First-principles data

Task: estimate the PBE result for Al2 Pb1 [Immm].
Answer: theoretical band-gap energy 0.00 eV

Q: What does PBEsol give for α-Sn [Fd-3m]?
A: The cell volume per atom is 35.1 Å^3/atom.
Measurements on Sn (Fd-3m) find a volume of 34.19 Å³/atom (diffraction).

Task: estimate the PET-MAD-S 1.6 (machine-learned potential) result for C7 Si6 Sn1 [R3m] (+1.5% axial strain in the [11-20] direction).
Answer: cell volume per atom 11.3 Å^3/atom

Task: estimate the r2SCAN+D3(BJ) result for Cd1 O2 Sn1 [P4mm].
Answer: cell volume per atom 16.7 Å^3/atom

Task: estimate the PBEsol result for Ge1 Sn2 Te3 [P-3m1] (under biaxial strain of -2% in the (0001) plane).
Answer: strain perpendicular to the (0001) plane 1.945 %

Q: What does AM05+SOC give for Ge1 Sn1 [P6_3/mmc]?
A: The N(E) within ~0.2 eV of EF is 0.511 states/eV per atom.

Q: What does PBEsol give for L12 Fe3Ga [Pm-3m] (+3% axial strain in the [001] direction)?
A: The ⟨vF⟩ is 2.786 10⁵ m/s, the maximum atom-resolved spin moment is 2.396 μB, the energy difference ΔE with respect to the unstrained lattice is 2.688 meV per atom and the applied uniaxial stress (σ > 0 for tension) is 2.774 GPa.
As measured, unstrained Fe3Ga (Fm-3m) has an ordered moment of 2.5 μB (for Fe).

Q: What does PBE give for Al1 C2 Ga1 Mo4 [P-6m2]?
A: The theoretical band-gap energy is 0.00 eV.